{"compound": "ZrMoGa3", "space_group": "Cmme", "method": "r²SCAN", "volume per atom [Å³/atom]": 16.7}
{"compound": "ScBO3", "space_group": "P-1", "observed": "ScBO3 (R-3c): volume 9.93 Å³/atom (diffraction)", "method": "r²SCAN", "volume per atom [Å³/atom]": 9.4}
{"compound": "Ti2O3", "space_group": "C2/c", "observed": "Ti2O3 (R-3c): volume 10.44 Å³/atom (diffraction)", "method": "r²SCAN+U", "volume per atom [Å³/atom]": 10.9}
{"compound": "CrAuAl2", "space_group": "P4/mmm", "method": "r²SCAN", "volume per atom [Å³/atom]": 15.3}
{"compound": "Li3Fe(O2)3", "space_group": "P6322", "method": "r²SCAN+U", "volume per atom [Å³/atom]": 9.7}
{"compound": "MnFeF6", "space_group": "C2/c", "method": "r²SCAN+U", "volume per atom [Å³/atom]": 12.6}
{"compound": "TiGe", "space_group": "Pnma", "method": "PBEsol", "volume per atom [Å³/atom]": 15.6}
{"compound": "PtO", "space_group": "Pmmm", "observed": "PtO (P42/mmc): volume 12.34 Å³/atom (diffraction)", "method": "r²SCAN", "volume per atom [Å³/atom]": 13.1}
{"compound": "Sr5O4", "space_group": "I4/mmm", "method": "r²SCAN", "volume per atom [Å³/atom]": 22.9}
{"compound": "KClO3", "space_group": "P-43m", "observed": "KClO3 (P21/m): volume 17.05 Å³/atom (diffraction)", "method": "r²SCAN", "volume per atom [Å³/atom]": 21.5}
{"compound": "HgBeS2", "space_group": "I-42d", "method": "HSE06", "volume per atom [Å³/atom]": 19.1}
{"compound": "Re3Ge", "space_group": "Pm-3n", "method": "r²SCAN", "volume per atom [Å³/atom]": 14.7}
{"compound": "La2SiO4", "space_group": "P-1", "method": "r²SCAN", "volume per atom [Å³/atom]": 16.4}
{"compound": "Ba3Sb2P4", "space_group": "P21/c", "method": "r²SCAN", "volume per atom [Å³/atom]": 30.9}
{"compound": "Mn3Ga2Si4", "space_group": "Cmcm", "method": "PBEsol", "volume per atom [Å³/atom]": 12.5}
{"compound": "Co2In2Si3", "space_group": "P-3m1", "method": "r²SCAN", "volume per atom [Å³/atom]": 16.1}